[PBE] Ba₂TiSnO₆ (P4/mmm, #123), at 12 GPa (remark: doubtful): directional harmonic mean hole mass ⟨1/mh*⟩⁻¹ = 1.437 m_e
[rigid-ion Morse (force field)] Zr₃TiO₈ (P4̄3m, #215): volume per atom = 11.1 Å^3/atom
[PBE] Ni₂AuSn (P4/mmm, #123): volume per atom = 15.0 Å^3/atom
[PW91] RuCuAl₄ (P4/nmm, #129), -2% biaxial strain in the (001) plane: volume per atom = 16.4 Å^3/atom
[MS2] C40 tantalum digermanide, +1.5% biaxial strain in the (0001) plane: DOS within ~0.2 eV of EF = 0.371 states/eV per atom
[PBE+U] NaV₄O₁₀ (C2/m, #12): net magnetization = 0.07 μ_B/atom
[PBEsol] CdCrMnO₄ (C2/c, #15): computed Eg^dir = 0.606 eV
[PET-OMAD-S (machine-learned potential)] h-TiAl₂, -2% uniaxial strain along [010]: E_strain = 2.884 meV per atom, uniaxial tensile stress (negative in compression) = -2.924 GPa
[r2SCAN] CaF2-type Al₂Pt: single-crystal elastic constant C44 = 50.30 GPa, νH = 0.359, polycrystalline longitudinal elastic wave velocity vl = 5.018 km/s, shear sound speed (polycrystalline) = 2.353 km/s, Debye temperature from elastic wave velocities = 306.0 K
[r²SCAN+D3(BJ)] Hf₂ZrTiS₂Se₆ (Cm, #8), +1.5% biaxial strain in the (100) plane: lattice parameter a = 25.04 Å, b-axis lattice constant = 3.732 Å, c = 6.459 Å, volumetric mass density = 5.887 g/cm3, mean nearest-neighbour (NN) spacing = 2.593 Å, smallest first-neighbour distance of hafnium = 2.546 Å
[r2SCAN] InGa₂AlSb₄ (Pmm2, #25), at 2 GPa: lowest q = 0 optical phonon frequency ν_opt (minus sign if imaginary) = 40.62 cm-1
[MACE-MPA-0 (machine-learned potential)] Ba₂TiSi₂O₈ (P4bm, #100): volume per atom = 15.3 Å^3/atom; vs observed: volume 16.17 Å³/atom (diffraction)
[SevenNet-l3i5 (machine-learned potential)] Co4NiGe10 (I4/mmm): ΔEf = -0.19 eV per atom
[rVV10] low cristobalite (silicon dioxide): volume per atom = 13.9 Å^3/atom; vs observed: volume 14.36 Å³/atom (301 K, diffraction)
[PBEsol] alpha-PbO2-type stannic oxide (Pbcn, #60), at 7.5 GPa: volume per atom = 11.5 Å^3/atom; vs observed: SnO2 (P42/mnm) at ambient pressure: volume 11.91 Å³/atom (diffraction)
[MACE-MPA-0 (machine-learned potential)] rutile manganese difluoride (P4₂/mnm, #136), +1.2% biaxial strain in the (001) plane (remark: not the ground state; without LO-TO splitting): maximum zone-center phonon frequency (no LO-TO splitting) = 355 cm-1; vs observed: unstrained MnF2 (P42/mnm): highest zone-centre phonon 476 cm⁻¹ (polarized Raman scattering at room temperature)